Formula  Space group  System  Functional  Total magnetic moment per atom [μ_B/atom]  lab value
BaMnF4  Cmc21  on the lattice of BaCuF4  PBE  0.8  -
gamma′-Fe4C  -  +2.4% uniaxial strain along [110], other dimensions held  AM05  1.6  -
Ta7Fe6  R-3m  -  r2SCAN  0.7  -
kagome FeGe  -  spins ferromagnetic  PBEsol  0.7  FeGe (cubic B20, P213): saturation moment per atom = 0.5 μB
ZrCu3Cs2F12  R-3m, #166  -  LDA  0.1  -
Nb2TiVO8  Cm  -1.6% biaxial strain in the (001) plane  PBEsol  0.2  -
Zr2CoNaF11  C2/m, #12  -1% uniaxial strain along [010]  PBEsol  0.2  -
Co  Fm-3m, #225  spins alternating (001) planes  WC  0.0  Co (fcc, Fm-3m): saturation moment per atom = 1.7 μB (bulk phase value)
SmMn2AlAs  I4mm  -  r2SCAN  2.2  -
MnP-type FeP  -  -2% biaxial strain in the (010) plane  PBEsol  0.0  -
PbAlCr4C2  P-6m2, #187  on the lattice of Cr4AlGeC2  PBEsol  0.1  -
FeNi3  R-3m, #166  +3% biaxial strain in the (0001) plane, other dimensions held  PBEsol  1.1  unstrained FeNi3 (Pm-3m): saturation moment per atom = 1.183 μB (magnetic induction)
Ag6Mo  Fm-3m, #225  -  PBEsol  0.6  -
CuMnLaGe2  I-4m2, #119  -  PBE  0.7  -
CoNiBr4  -  sheet  HSE06  0.8  -
Pd2CoFe  I-4m2, #119  -  AM05  1.4  -